Simulation summary

1. silver(II) hexafluoroantimonate in P-1, 2D sheet, number of layers: 1: rVV10 cleaving energy 0.25 J m-2
2. Cd3Zn3Se5Te in P3m1: r²SCAN a 4.214 angstrom, lattice parameter c 20.85 angstrom
3. Sc2NbSi2 in P4/mbm, Hf dopant on a Sc site, 1/12 substitution: HSE substitution energy -0.39 eV
4. Cd3Zn2S2Se3 in Cm: r²SCAN a 7.126 angstrom, length of lattice vector b 4.114 angstrom, lattice parameter c 17.18 angstrom
5. VNi in Pnma, Au dopant on a Ni site (11-fold site), 1/16 substitution: AM05 DOS near EF (about ±0.4 eV) 1.075 states/eV per atom
6. IrCo2Pt in R-3m: SOGGA magnetic moment 1.03 μ_B/atom
7. RhNiCu6 in P4/mmm, neutral Cu vacancy defect (next to 8 Cu and 4 Ni), supercell of 32 atoms: HSE DOS near EF (about ±0.4 eV) 0.412 states/eV per atom
8. CaAgBi in Cmc21, Mg dopant on an Ag site, 1/8 substitution: DFT-LDA calculated gap between the highest occupied and lowest unoccupied levels 0.000 eV
9. hexagonal cadmium telluride(10-10) surface, d_slab = 15.8 Å: DFT-LDA calculated lowest direct bandgap 1.058 eV; vs experiment: CdTe (P63mc): band gap = 1.47 eV (film, UV-Vis absorption)
10. Nb4InSiC2 in P-6m2, neutral Nb-on-In antisite, supercell of 32 atoms: r²SCAN DOS near EF (about ±0.4 eV) 0.418 states/eV per atom
11. CoNiCu4 in R-3m: SevenNet-l3i5 (machine-learned potential) (remark: without LO-TO splitting) top zone-centre optical mode 264 1/cm
12. BaAgBiTe3(010) surface in P21/m, d_slab = 6.8 Å: GGA-PBEsol calculated bandgap energy 0.78 eV
13. Ti2Sn3SSe9 in P1, Bi substituting for Se (site 6 of 9), 1 in 18: rVV10 DOS near EF (about ±0.4 eV) 0.300 states/eV per atom
14. Fe13Ir3 in P4/mmm: r²SCAN+rVV10 DOS near EF (about ±0.4 eV) 0.550 states/eV per atom, spin polarization around the Fermi energy -34.16 %, max. atomic spin moment ms 2.992 Bohr magnetons
15. Sr4TeS3 in Pm-3m: GGA-PBEsol effective mass of electrons 0.37 mₑ
16. YRuSi(100) surface in P4/nmm, d_slab = 6.2 Å: r²SCAN+SOC E_vac − EF 3.75 eV